Calculated properties

B6N5P [R3], -3.6% biaxial strain parallel to (0001), zero out-of-plane strain; GLLB-SC; mean electron mass 0.41 electron masses
Fe5Pt3Ni2 [P4/mmm]; AM05 (remark: doubtful: it includes the strain energy of another functional's geometry); energy of formation -0.11 eV per atom
HfZrS4 [P-3m1], -0.8% biaxial strain in the (0001) plane; GW (G0W0@PBE); calculated smallest direct gap 2.428 eV
Zn2SrGe2 [I4/mmm], -1% (001) biaxial strain; r2SCAN; lattice constant a 4.342 Å; lattice constant c 10.63 Å; density 6.024 g/cm³; mean distance to the nearest neighbour 2.714 Å; shortest distance from Sr to its first shell of neighbours 3.324 Å; longest distance from Sr to its first shell of neighbours 3.432 Å [experimental value: unstrained Zn2SrGe2 (I4/mmm): a = 4.391, c = 10.632 Å (powder XRD)]
CoMnLa2Si2 [P-4m2], -1% (001) biaxial strain; PBE; lattice constant a 4.058 Å; lattice constant c 7.384 Å; density 6.117 g/cm³; mean distance to the nearest neighbour 2.588 Å; shortest distance from Mn to its first shell of neighbours 2.350 Å; longest distance from Mn to its first shell of neighbours 2.350 Å
high quartz (SiO2), P = 10 GPa; PBE+D3(BJ); volume 12.9 Å³ per atom [experimental value: SiO2 (P6222) at ambient pressure: volume = 13.23 Å³/atom (diffraction)]
Ag2S [Cmcm]; PBEsol; calculated band gap 0.95 eV [experimental value: Ag2S (P21/c): band gap = 1.1 eV (approximate value)]
SnSSe, sheet; PBEsol; lowest optical phonon at the zone centre (negative if imaginary) -104.5 cm⁻¹
Cr9FeB6 [I4/m]; PBE; volume 9.1 Å³ per atom
ordered In0.5Ga0.5N [P3m1]; LDA; elastic Debye temperature 471.6 K
ScIn3Cd2O8 [R-3m]; MACE-MPA-0 (machine-learned potential); energy of formation -1.94 eV per atom
Cd2Mg2SSeTe2 [Pmm2], +1% (001) biaxial strain; PBE; mean electron mass 0.14 electron masses
InCo2CuO4 [C2/m], -1% (001) biaxial strain; PBE; density of states within about 0.2 eV of the Fermi level 0.389 states/eV per atom; energy relative to the unstrained cell 1.489 meV/atom; mean in-plane stress, positive in tension -2.657 GPa
Ga2InAlP3As [Imm2]; GFN1-xTB (tight binding); volume 23.0 Å³ per atom
SnCdO3 [R32], same cell size and shape as ZnSnO3; PBEsol; mean distance to the nearest neighbour 2.037 Å; mean distance from the Cd site to its 6 nearest neighbours 2.207 Å
InBSb2 [R3m]; MACE-MPA-0 (machine-learned potential); elastic constant C44 19.13 GPa; Poisson's ratio (Hill average) 0.336; Vickers hardness (empirical estimate) 2.167 GPa; longitudinal speed of sound in a polycrystal 3.150 km/s; transverse speed of sound in a polycrystal 1.566 km/s; elastic Debye temperature 176.2 K
PbGe [F-43m], on the lattice of SnGe; rev-vdW-DF2; bulk modulus 57 GPa
AlGa2Sb3 [P3m1]; PBEsol; volume 28.8 Å³ per atom
InAg3 [P-3m1]; LDA (remark: doubtful); density of states within about 0.2 eV of the Fermi level 0.271 states/eV per atom; mean Fermi velocity 11.67 10⁵ m/s
LuLaO3 [P3m1], uniaxially strained by +1% along [0001]; PBEsol; lattice constant a 3.739 Å; lattice constant c 5.931 Å; density 8.368 g/cm³; mean distance to the nearest neighbour 2.273 Å; shortest distance from Lu to its first shell of neighbours 2.153 Å; longest distance from Lu to its first shell of neighbours 2.191 Å
Ta3Al [Pm-3n]; PBE (remark: doubtful: it includes the strain energy of another functional's geometry); energy of formation -0.10 eV per atom [experimental value: Ta3Al (phase not stated): formation enthalpy = -37.2 kJ/mol, or -0.0964 eV/atom (298 K, Knudsen effusion mass spectrometry)]
39R-SiC [R3m], uniaxially strained by +2.25% along [0001]; CHGNet 0.3.0 (machine-learned potential); volume 10.6 Å³ per atom [experimental value: unstrained SiC (P3m1): volume = 10.34 Å³/atom (diffraction)]
Ta2O5 [Cmmm]; PBE0@PBE; calculated smallest direct gap 5.273 eV [experimental value: Ta2O5 (Amm2): band gap = 4.0 eV (powder, diffuse reflectance)]
In2SbI, two-dimensional crystal; RPBE (remark: doubtful); ionization potential 3.72 eV